Computed values

[r2SCANh] Cd2HgMgTe4 [Cm, No. 8]: computed Eg^dir = 1.413 eV
[r2SCANh] SrPbSn2O6 [I-42m, No. 121]: computed Eg^dir = 3.550 eV, median energy of optical transitions = 8.893 eV
[N12-SX] Sc5CuSe6S2 [R3m, No. 160], (0001) biaxial strain, ε = -0.5%: computed Eg^dir = 1.867 eV
[GGA-PBEsol] Na2ThSb2 [P-3m1, No. 164]: computed Eg^dir = 1.113 eV
[HSEsol+SOC] C4H4GaI3N2 [P-1, No. 2]: computed Eg^dir = 3.153 eV
[rev-vdW-DF2] CO2 [Pa-3, No. 205], -1.5% uniaxial deformation along [110]: computed Eg^dir = 6.614 eV
[HSE06+D3(BJ)] Bi2Sb2S3Te3 [P2/m]: computed Eg^dir = 0.393 eV
[HSE] FeSbO4 [I41md, No. 109], (001) biaxial strain, ε = +2.4%: computed Eg^dir = 2.925 eV, energy relative to the unstrained structure = 12.83 meV/atom, average in-plane stress (σxx + σyy)/2 (tensile > 0) = 7.449 GPa
[r²SCAN] alpha-quartz GeO2 [P3121], -3% uniaxial strain along [0001]: computed Eg^dir = 4.146 eV [expt.: unstrained GeO2 (hexagonal, quartz type, P3121): band gap = 6.6 eV]
[DSH] Mg2SnSiN4 [I-4, No. 82], (001) biaxial strain, ε = -3%: computed Eg^dir = 4.436 eV
[HSE] Os2As2TeSe [P-1]: computed Eg^dir = 1.940 eV
[LDA] BiZnPTe [R-3m, No. 166], (0001) biaxial strain, ε = -0.5%: computed Eg^dir = 0.547 eV
[HSE12] C8H18N2Te4 [C2/m], -1.5% biaxial strain in the (100) plane: computed Eg^dir = 2.120 eV, hole effective mass mh* harmonically averaged over directions = 0.941 mₑ
[TPSS] orthorhombic BaSi2 [Pnma]: computed Eg^dir = 0.984 eV [expt.: BaSi2 (Pnma): smallest direct gap = 1.39 eV (film, 500 nm, 295 K, direct absorption edge from photocurrent spectrum)]
[r²SCAN] B-Ta2O5 [C2/c]: computed Eg^dir = 3.792 eV [expt.: Ta2O5 (Amm2): band gap = 4.0 eV (powder, diffuse reflectance)]
[r²SCAN] SnSiGe2 [Pmc21, No. 26] (remark: doubtful: the gap is so narrow that the bands may be crossed or inverted): computed Eg^dir = 0.084 eV
[SCAN+rVV10] YAgTeSe [P2/m, No. 10]: computed Eg^dir = 0.829 eV
[GW (G0W0@PBE)] BN [F-43m, No. 216], (111) biaxial strain, ε = -2%: computed Eg^dir = 10.63 eV [expt.: BN (hexagonal (layered), P63/mmc): smallest direct gap = 6.42 eV (film, 300 K, photocurrent excitation spectroscopy)]
[HSE] Pb2CdBr6 [P-31m]: computed Eg^dir = 3.678 eV
[r2SCANh] Rb2VSeCl5 [I4mm, No. 107]: computed Eg^dir = 1.762 eV, median energy of optical transitions = 5.256 eV
[HSE] Mg2CdZn2Se5 [I-4m2, No. 119]: computed Eg^dir = 2.640 eV
[vdW-DF-cx] K2TeBr4I2 [C2/m], -1% biaxial strain in the (010) plane: computed Eg^dir = 2.162 eV
[HSE03] InScB2N4 [P3m1, No. 156], with the lattice vectors of InAlB2N4: computed Eg^dir = 2.527 eV, median energy of optical transitions = 8.315 eV
[GW (G0W0@PBE)] α-Na2CO3, -1.5% biaxial strain in (0001), no Poisson relaxation: computed Eg^dir = 6.006 eV
[LDA] In2AlGaSe6 [R3m, No. 160], +1.5% uniaxial deformation along [11-20]: computed Eg^dir = 0.409 eV
[PBEsol+D3(BJ)] wurtzite-derived Mg2SbN3: computed Eg^dir = 1.453 eV
[EV93] Ga6AlP6As [R3m, No. 160], at p = 3 GPa: computed Eg^dir = 1.858 eV
[GW (G0W0@r2SCAN)] MgHg3S4 [R3m]: computed Eg^dir = 0.772 eV
[HSE] In2O3 [C2/m, No. 12], with the lattice vectors of Sc2O3: computed Eg^dir = 2.884 eV [expt.: unstrained In2O3 (cubic, Ia-3): band gap = 2.8 eV (direct)]
[vdW-DF-cx] C4Br4S3 [P-1, No. 2], at p = 1 GPa: computed Eg^dir = 1.442 eV
[PBEsol+D3] In2SnS5 [P1, No. 1]: computed Eg^dir = 1.520 eV
[MVS] SrTiV2O8 [P-3], on the lattice of SrGeV2O8: computed Eg^dir = 3.283 eV